DFT results

At the PBEsol level, NaCoF4 (Cmmm) (-1.5% biaxial strain in the (001) plane) shows a largest spin moment on one atom of 3.090 μB, an energy relative to the unstrained cell of 2.492 meV/atom and a mean in-plane stress, positive in tension of -1.466 GPa.
According to r2SCAN, monoclinic Co2Ni (No. 8) has a shortest distance from Co to its first shell of neighbours of 2.450 Å and a longest distance from Co to its first shell of neighbours of 2.480 Å.
According to LDA, orthorhombic Ca4Mg7Zn (No. 38) (+2% biaxial strain in the (001) plane) (remark: doubtful) has an energy relative to the unstrained cell of 5.119 meV/atom.
At the PBE+U level, trigonal AgF6VZn (No. 163) shows a largest spin moment on one atom of 1.890 μB.
According to LDA+U, monoclinic CrMoO6 (No. 6) has a volume of 11.3 Å³ per atom.
At the LDA level, Janus SnSSe (P3m1) (+1.2% uniaxial strain along [11-20]) shows a calculated smallest direct gap of 0.885 eV.
At the PBEsol level, Mo6PtAl (P-4m2) shows a lattice constant a of 4.938 Å, a lattice constant c of 9.907 Å, a density of 10.97 g/cm³ and a mean distance to the nearest neighbour of 2.527 Å.
According to PBE, trigonal I2KTl (No. 164) has an elastic Debye temperature of 101.3 K.
According to PBEsol, L12 Fe3Ga (Pm-3m) has a density of states within about 0.2 eV of the Fermi level of 0.514 states/eV per atom, a mean Fermi velocity of 2.614 10⁵ m/s, a spin polarisation near the Fermi level of -10.06 % and a largest spin moment on one atom of 2.300 μB. In experiments on Fe3Ga (Fm-3m), the ordered moment is 2.5 μB (for Fe).
According to LDA, orthorhombic Co2InScZr (No. 65) (at 7.5 GPa) has a lattice constant a of 9.567 Å, a lattice constant b of 9.816 Å, a lattice constant c of 3.214 Å, a density of 8.118 g/cm³, a mean distance to the nearest neighbour of 2.515 Å and a longest distance from Co to its first shell of neighbours of 2.742 Å.
At the PBEsol level, orthorhombic GeO4Si (No. 69) (remark: doubtful) shows a hole mass (harmonic mean over directions) of 1.691 m_e.
At the r2SCAN level, TiPb2O6 (C222) (remark: without LO-TO splitting) shows a highest zone-center phonon frequency of 902 cm⁻¹.
At the PBE level, rhombohedral N2NaNb (No. 166) (+2% uniaxial strain along [1-100], other dimensions held) shows a calculated smallest direct gap of 1.152 eV.
According to LDA, rhombohedral Br2Ni (No. 166) has a formation energy of -0.63 eV per atom. Experiment gives it a formation enthalpy of -50.7 kcal/mol (298 K).
According to LDA, zinc-blende GaN (F-43m) has a calculated smallest direct gap of 2.036 eV. In the lab, GaN (F-43m) shows a band gap of 3.3 eV (zincblende, 0 K, direct).
According to PBE, alpha-AlAsO4 (+3% biaxial strain in the (0001) plane) has a lattice constant a of 5.291 Å, a lattice constant c of 11.32 Å, a density of 3.010 g/cm³, a mean distance to the nearest neighbour of 1.721 Å, a shortest distance from As to its first shell of neighbours of 1.708 Å and a longest distance from As to its first shell of neighbours of 1.712 Å. When unstrained AlAsO4 (hexagonal, P3121) is measured, a = 5.04, c = 11.24 Å. When unstrained AlAsO4 (trigonal, P3121) is measured, the density is 3.25 g/cm³ (298 K).
According to HSE06@PBE, TaNbO5 (Pm) has a calculated smallest direct gap of 4.310 eV.
According to r2SCAN+D4, Na2SiO3 (Cmc21) (+1% biaxial strain in the (010) plane) has a calculated smallest direct gap of 4.813 eV.
According to PBEsol, Pt2Si (P63/mmc) (remark: doubtful: it relaxed to a cell whose proportions differ from the given one's by over 8%) has a volume of 14.5 Å³ per atom. As measured, Pt2Si (I4/mmm) has a volume of 15.49 Å³/atom (diffraction).
At the PBE level, orthorhombic HfNi3Zr2 (No. 38) (+2.4% uniaxial strain along [100]) shows a calculated band gap of 0.00 eV.
According to PBE, tetragonal O2Sn (No. 137) has a volume of 12.1 Å³ per atom. Experiment gives O2Sn (P42/mnm) a volume of 11.91 Å³/atom (diffraction).
According to PBE, Fe3Rh3AsP2 (Pm) (+0.75% uniaxial strain along [010]) has a volume of 13.1 Å³ per atom.
According to optB88-vdW, hexagonal BiSe4V (No. 187) has a net magnetic moment of 0.16 μB per atom.
At the SevenNet-l3i5+D3(BJ) (machine-learned potential) level, W2SSe3 (P-6m2) shows an energy relative to the P3m1 order of 0.127 meV/atom.
At the PBE level, rhombohedral AgCsF2 (No. 166) shows a calculated band gap of 1.96 eV.
At the PBEsol level, rhombohedral OPYZn (No. 166) shows a density of 5.213 g/cm³, a mean distance to the nearest neighbour of 2.295 Å, a lattice constant a of 3.848 Å, a lattice constant c of 29.99 Å and a mean distance from the Y site to its 4 nearest neighbours of 2.277 Å. In the lab, it shows a = 3.883 Å.
At the GFN1-xTB (tight binding) level, GeSi2N4 (P21/m) (+1% uniaxial strain along [001]) shows a hole mass (harmonic mean over directions) of 2.141 m_e, an energy relative to the unstrained cell of 0.776 meV/atom and a uniaxial stress, positive in tension of 2.111 GPa.
At the r2SCAN level, monoclinic Ba3F16Mn4Sr (No. 8) shows a net magnetic moment of 0.00 μB per atom.
According to PBEsol, cubic O2Ti (No. 227) has a static dielectric constant of 7.1. As measured, O2Ti (phase not stated) has a static permittivity of 96 (ceramic, at 6 GHz, ±5%).
At the HSE06+D3(BJ) level, tetragonal S2Sn (No. 122) shows a calculated band gap of 2.65 eV. Measurements on S2Sn (phase not stated) find a band gap of 2.18 eV (bulk).
According to revPBE, tetragonal Al2Mg (No. 139) (at 4 GPa) has a volume of 17.4 Å³ per atom.
According to r2SCAN, KBaF3 (Pm-3m) (remark: doubtful) has a hole mass (harmonic mean over directions) of 1.829 m_e.